DFT results

Compound & Space group & System & Method & Remark & Result & lab value \\
\hline
AlBNP & Pmc21 & -1.5% biaxial strain in the (100) plane & evGW0@r2SCAN & - & theoretical minimum direct band gap 1.889 eV & - \\
ordered P2Se0.25S0.75 & No. 1 & - & vdW-DF3-opt1 & doubtful: it includes the strain energy of another functional's geometry & formation energy -0.1 eV atom⁻¹ & - \\
Cs2SeCl4Br2 & I4/mmm & -3% biaxial strain in the (001) plane & PET-OMat-S (machine-learned potential) & - & atomic volume 34 Å3/atom & - \\
CdPbSSe & No. 187 & - & rev-vdW-DF2 & - & lowest Γ-point phonon frequency excluding acoustic modes (imaginary reported as negative) 23.23 1/cm & - \\
V5Mo & P-3m1 & - & HSE06 & without LO-TO splitting & top zone-centre optical mode 296 1/cm & - \\
ordered Sn0.1Ge0.9 & No. 44 & - & GFN1-xTB (tight binding) & - & N(E) within ~0.4 eV of EF 0.072 states/eV per atom & - \\
Ti5Cu3 & No. 115 & - & HSE06 & doubtful: it includes the strain energy of another functional's geometry & formation energy 0.0 eV atom⁻¹ & - \\
PtCo2Cu3 & No. 187 & - & PBEsol & - & transverse wave speed cT in a polycrystalline solid 2.597 km/s; Debye temperature (elastic) 379.0 K & - \\
PbZn2Te3 & No. 44 & - & HSE06 & - & formation energy -0.5 eV atom⁻¹ & - \\
In5Al2P4As3 & No. 160 & +2.4% (0001) biaxial strain & PET-OMAD-S+D3(BJ) (machine-learned potential) & - & atomic volume 25 Å3/atom & - \\
PbCl4 (lead tetrachloride) & No. 121 & P = 1.5 GPa & r2SCAN+D3(BJ) & - & lowest Γ-point phonon frequency excluding acoustic modes (imaginary reported as negative) 67.73 1/cm & - \\
K2AlF6 & No. 164 & - & WC & - & formation energy -3.1 eV atom⁻¹ & - \\
TaAg2Cu3 & No. 99 & P = 4 GPa & LDA & - & theoretical E_gap 0.0 eV & - \\
Ta2VN3 & No. 194 & - & PET-MAD-S 1.6 (machine-learned potential) & - & c44 281.2 GPa; Poisson's ratio νH in the Hill approximation 0.205; polycrystalline P-wave velocity 6.899 km/s; transverse wave speed cT in a polycrystalline solid 4.201 km/s; Debye temperature (elastic) 639.5 K & - \\
Ta2ZnGa3 & No. 166 & - & PBEsol & - & product of resistivity and electron mean free path in the ab plane 19.70 10⁻¹⁶ Ω m²; ρλ along the c-axis 20.65 10⁻¹⁶ Ω m²; Poisson's ratio νH in the Hill approximation 0.271; polycrystalline P-wave velocity 4.931 km/s; transverse wave speed cT in a polycrystalline solid 2.764 km/s; Debye temperature (elastic) 372.6 K & - \\
RbLi2SbBr6 & No. 148 & +1.6% (0001) biaxial strain & r²SCAN & - & atomic volume 35 Å3/atom & - \\
Zn3SnS2Se2 & No. 65 & - & PET-MAD-S 1.6 (machine-learned potential) & without LO-TO splitting & top zone-centre optical mode 255 1/cm & - \\
1T-tin diselenide & - & ε_[0001] = +2%, uniaxial & r2SCAN+D3(BJ) & - & a-axis lattice constant 3.820 angstrom; density 5.728 g/cm3; ⟨dNN⟩ 2.712 angstrom; shortest Sn nearest-neighbour distance 2.712 angstrom; longest Sn bond length in the first coordination shell 2.712 angstrom; mean transverse normal strain -0.149 % & unstrained SnSe2 (hexagonal layered, P-3m1): a = 3.81, c = 6.133 Å (powder X-ray diffraction); unstrained SnSe2 (trigonal, P-3m1): density 6.01 g/cm³ \\
In2Ga4P3As3 & P3m1 & - & PET-OMat-S (machine-learned potential) & - & lowest Γ-point phonon frequency excluding acoustic modes (imaginary reported as negative) 34.77 1/cm; lattice thermal conductivity (κxx + κyy + κzz)/3 at 300 K 14.37 W/m·K; κph(300 K) perpendicular to the c axis 16.26 W/m·K; c-axis lattice thermal conductivity at 300 K 10.58 W/m·K; isotopically pure lattice thermal conductivity κ_pure at 300 K, averaged over x, y and z 14.55 W/m·K & - \\
BaMg3Te4 & P4/mmm & - & PBEsol & doubtful: the gap is so narrow that the bands may be crossed or inverted & theoretical minimum direct band gap 0.518 eV & - \\
Mg6LaSc & P4/mmm & - & PBEsol & - & incompressibility 41 GPa & - \\
Sr2PdCu & No. 160 & - & HSE06 & - & atomic volume 33 Å3/atom & - \\
In2GaP2As & No. 119 & -1.5% (001) biaxial strain & PET-MAD-S 1.6+D3(BJ) (machine-learned potential) & - & strain-induced change in total energy 3.297 meV/atom; mean in-plane normal stress in the tension-positive convention -1.480 GPa & - \\
Sb3AsNb4O16 & No. 1 & - & N12 & - & formation energy -2.1 eV atom⁻¹ & - \\
Cs2KI3 & No. 164 & - & PBEsol & - & atomic volume 51 Å3/atom & - \\
Co4Ni4AsP3 & No. 107 & P = 5 GPa & r2SCAN+SOC & - & N(E) within ~0.4 eV of EF 0.340 states/eV per atom & - \\
Mg2Ag4Si2Se5S3 & No. 1 & - & PBEsol & - & density 4.626 g/cm3; ⟨dNN⟩ 2.317 angstrom; a-axis lattice constant 6.691 angstrom; b-axis lattice constant 7.064 angstrom; cell length c 7.803 angstrom; mean nearest-neighbour distance of Se 2.286 angstrom & - \\
AgIrS2 & P-3m1 & - & PBEsol & - & Voigt–Reuss–Hill shear modulus 14.05 GPa; Young's modulus E in the Hill approximation 40.56 GPa; c11 188.8 GPa; c12 93.17 GPa; c13 93.13 GPa & - \\
ZnGa2Te4 (zinc gallium telluride) & No. 111 & - & HSE06 & without LO-TO splitting & top zone-centre optical mode 232 1/cm & - \\
KCa4Sb3 & No. 123 & - & MS0 & - & theoretical E_gap 0.6 eV & - \\
Hf3TaAl2C2 & No. 156 & - & r2SCAN+SOC & - & atomic volume 16 Å3/atom & - \\
Ba2ScSnO6 & No. 225 & - & PBEsol & - & atomic volume 14 Å3/atom & - \\